Calculated properties

Compound, Space group, Case, Method, Remark, Result, measured
TaRhNi, P63/mmc, -, TASK, doubtful, density of states within about 0.2 eV of the Fermi level 0.353 states/eV per atom, -
MnNi2Al3, P4/mmm, -, DFT-PBEsol, -, density of states within about 0.2 eV of the Fermi level 0.461 states/eV per atom; spin polarisation near the Fermi level -16.45 %; shear modulus (Hill average) 80.34 GPa; Young's modulus (Hill average) 206.9 GPa; elastic constant C11 252.0 GPa; elastic constant C12 105.1 GPa, -
MnCo2Sn, Fm-3m, "(001) biaxial strain, ε = -3%", DFT-HSE06, -, density of states within about 0.2 eV of the Fermi level 0.635 states/eV per atom; spin polarisation near the Fermi level -63.36 %; largest spin moment on one atom 4.051 μB, "unstrained MnCo2Sn (L2_1, Fm-3m): ordered moment = 4 μB (for Mn)"
CoMoF6, R-3, -, DFT (LDA), not the ground state; doubtful: it relaxed to a cell whose proportions differ from the given one's by over 8%, volume 11.2 Å³/atom, -
ordered Hg0.5Zn0.5S0.5Se0.5, P63mc, -, DFT (LDA), -, lowest optical phonon at the zone centre (negative if imaginary) 19.23 cm⁻¹, -
TaPO5, P4/nmm, at 5 GPa, HSE12s, -, computed band gap 5.62 eV, -
LiZn2GaPb, I-4m2, at the lattice parameters of LiZn2GaAl, DFT-r2SCAN, -, computed band gap 0.00 eV, -
ordered Zn0.25Mg0.75Se0.25Te0.5S0.25, Pm, -, DFT-PBEsol, -, hole mass (harmonic mean over directions) 0.585 m_e; shear modulus (Hill average) 15.96 GPa; Young's modulus (Hill average) 42.91 GPa; highest zone-centre vibration of the computed cell 321.2 cm⁻¹; energy of mixing from ZnMg3SeTe3 and ZnMg3SeS3 in the Pmm2 structure 18.98 meV/atom; Poisson's ratio (Hill average) 0.344, -
Al4Pb, I4/m, -, PET-OMat-S (machine-learned potential), without LO-TO splitting, top optical phonon 229 cm-1, -
BaLaCu2Zn2, P-3m1, -, BLYP, -, density of states within about 0.2 eV of the Fermi level 0.675 states/eV per atom, -
Li5CuO2Te, P4/mmm, -, QSGW, -, computed smallest direct gap 3.340 eV, -
PbGe2Si2, R3m, -, SevenNet-l3i5 (machine-learned potential), -, lowest optical phonon at the zone centre (negative if imaginary) 26.18 cm⁻¹, -
InGaSSe2, Cc, -, SevenNet-l3i5 (machine-learned potential), -, bulk modulus 17 GPa, -
ordered Mg0.5Cd0.5As2, P2221, "SL with (m, n) = (2, 2)", DFT-r2SCAN, -, mean lattice thermal conductivity at 300 K 3.561 W/(m K); mean lattice thermal conductivity at 300 K with a single isotope of each element 3.590 W/(m K), -
La2Au2S5O, P1, -, DFT-r2SCAN, -, mean distance from S to its nearest neighbour 2.351 Å, -
ordered Hf0.25Zr0.75Pd2, Immm, -, PET-MAD-S 1.6 (machine-learned potential), -, bulk modulus 147 GPa, -
K2CrOCl5, Cm, -, DFT-HSE06, -, computed band gap 2.37 eV, -
VS2, P63mc, -, HSE06+D3(BJ), not the ground state; doubtful, volume 15.6 Å³/atom, -
InGa2NSb2, Cm, -, DFT-HSE06, -, density of states within about 0.2 eV of the Fermi level 0.076 states/eV per atom, -
LiCuH, P4/mmm, at the lattice parameters of LiPdH, DFT-HSE06, -, density of states within about 0.2 eV of the Fermi level 0.200 states/eV per atom; mean Fermi velocity 9.625 10⁵ m/s, -
stishovite (SiO2), P42/mnm, -, DFT-HSE06, -, computed band gap 7.65 eV, "optical gap = 8.75 eV (single crystal, 290 K, optical absorption threshold)"
Mo3Mn3Ir3SiGe2, Imm2, -, r2SCAN+rVV10, doubtful, net moment 0.52 μB/atom, -
CaMn2P2, P-3m1, +0.75% uniaxial strain parallel to [0001], DFT-r2SCAN, -, lowest optical phonon at the zone centre (negative if imaginary) 133.7 cm⁻¹, -
ordered Cd0.4Hg0.6S0.6Se0.4, Imm2, "(001)-plane biaxial strain: +2.4%, cell clamped out of plane", DFT-r2SCAN, -, lowest optical phonon at the zone centre (negative if imaginary) 22.08 cm⁻¹, -
CaPt5Bi6, R32, -, PET-OMat-S (machine-learned potential), doubtful: the cell and its end members may not have kept one structure, energy of mixing from CaBi and PtBi in the P63/mmc structure -4.972 meV/atom, -
Sr2HgP2, I4/mmm, -, PET-OMat-S (machine-learned potential), -, elastic constant C44 0.64 GPa; Poisson's ratio (Hill average) 0.366, -
ZrTaV2Ge2, P4mm, -, DFT-r2SCAN, -, lattice constant a 3.643 Å; lattice constant c 7.208 Å; density 9.016 g/cm³; mean distance to the nearest neighbour 2.612 Å, -
ordered Sr2As0.5P0.5, Cmcm, -, PET-OMAD-S (machine-learned potential), -, shear modulus (Hill average) 24.62 GPa; Young's modulus (Hill average) 58.71 GPa; Poisson's ratio (Hill average) 0.192; longitudinal speed of sound in a polycrystal 3.965 km/s; transverse speed of sound in a polycrystal 2.447 km/s; elastic Debye temperature 256.6 K, -
CsRbK2Au2Sb2, Pm, -, DFT (LDA), doubtful: it includes the strain energy of another functional's geometry, energy of mixing from RbKAuSb and CsKAuSb in the Ama2 structure 0.760 meV/atom, -
ordered HgSe0.75Te0.25, R3m, "(11-20) biaxial strain, ε = +1.2%", DFT-PBEsol, -, volume 30.6 Å³/atom, -
Hf3TiN3, R3m, -, r2SCAN+D3(BJ)-ATM, -, density of states within about 0.2 eV of the Fermi level 0.644 states/eV per atom, -
ordered Ag2ZnSiSe3.5S0.5, P1, -, DFT-PBEsol, -, energy of formation -0.37 eV/atom, -